Computed values

Q: What does time-dependent LDA give for tetragonal BeLi2SiS4 (I-4, tetragonal)?
A: The position of the main maximum of −Im(1/ε) in TD-DFT is 19.0 eV.

Task: estimate the HSE06 hybrid DFT result for monoclinic BiLaOS2 (P21/m, monoclinic).
Answer: calculated bandgap energy 1.25 eV
In the lab, BiLaOS2 (tetragonal layered, CeOBiS2 type, P4/nmm) shows a band gap of 1.0 eV (powder, diffuse reflectance).

Task: estimate the r2SCAN+rVV10 result for rhombohedral PdRh3Ba2 (R-3m, rhombohedral).
Answer: volume per atom 20.2 Å³ per atom

Q: What does HSE06 hybrid DFT give for orthorhombic ArCl2 (Ibam, orthorhombic)?
A: The calculated direct band gap is 3.75 eV.

Q: What does r2SCAN+rVV10 give for TiCuBe2 (Fm-3m)?
A: The volume per atom is 10.8 Å³ per atom.

Q: What does r2SCAN meta-GGA give for orthorhombic GaAgK4S4 (I222, orthorhombic)?
A: The magnetic moment is 0.00 μB/atom.

Q: What does r2SCAN meta-GGA give for TlPb2Te2Cl (I4/mmm)?
A: The crystallographic density Dx is 7.22 g/cm^3, the decomposition energy ΔEd (compound minus competing phases) is 25 meV/atom and the cohesive energy per atom is 2.96 eV per atom.

Task: estimate the r2SCAN meta-GGA result for tetragonal Sn2In4CdCa (P4/mmm, tetragonal).
Answer: volume per atom 26.2 Å³ per atom

Q: What does HSE06 hybrid DFT give for rhombohedral CdBiI2 (R-3m, rhombohedral)?
A: The calculated direct band gap is 0.58 eV.

Q: What does r2SCAN+rVV10 give for triclinic AlNaSiO4 (P1, triclinic)?
A: The heat of formation is -2.99 eV per atom.
Experiment gives AlNaSiO4 (nepheline, P63) a formation enthalpy of -497 kcal/mol, or -3.079 eV/atom (298 K).

Task: estimate the Boltzmann transport with scattering in proportion to the density of states (r2SCAN's bands fitted to HSE06's, with spin-orbit coupling) result for orthorhombic RuMg2H4 (Cmcm, orthorhombic) (temperature: 600, bands: hse06, doping: 21).
Answer: S (n-type, 10²¹ cm⁻³, 600 K, 1/τ ∝ DOS) -55 μV/K and Seebeck coefficient α with DOS-proportional scattering at a p-type doping level of 10²¹ cm⁻³ and 600 K -9 μV/K

Task: estimate the r2SCAN+rVV10 result for tetragonal tin(II) fluoride (SnF2) (P4/nmm, tetragonal).
Answer: heat of formation -2.38 eV per atom
In the lab, SnF2 (C2/c) shows a formation enthalpy of -672.1 kJ/mol (at 298 K, by solution calorimetry).

Q: What does r2SCAN meta-GGA give for tetragonal Pd6NbLi (P4/mmm, tetragonal)?
A: The calculated bandgap energy is 0.00 eV.

Task: estimate the r2SCAN meta-GGA result for NaCaNbS4 (Pnma).
Answer: volume per atom 26.5 Å³ per atom

Task: estimate the PBEsol, harmonic result for UFe3B2 (P6/mmm).
Answer: lowest Γ-point optical phonon frequency (PBEsol, negative if imaginary) 36 1/cm, PBEsol maximum zone-center phonon frequency without the nonanalytic term 704 1/cm, lowest phonon frequency at cell-doubling q-points (PBEsol, negative if imaginary) 37 1/cm, PBEsol minimum phonon frequency ω_min (negative if imaginary, otherwise set to 0) -11 1/cm and ω_max (PBEsol phonons) 766 1/cm

Q: What does r2SCAN+rVV10 give for cubic caesium antimonide (Fm-3m, cubic)?
A: The crystallographic density Dx is 4.61 g/cm^3, the decomposition energy ΔEd (compound minus competing phases) is 5 meV/atom and the cohesive energy per atom is 1.86 eV per atom.
Experimentally, it has a density of 4.4 g/cm³ (cubic).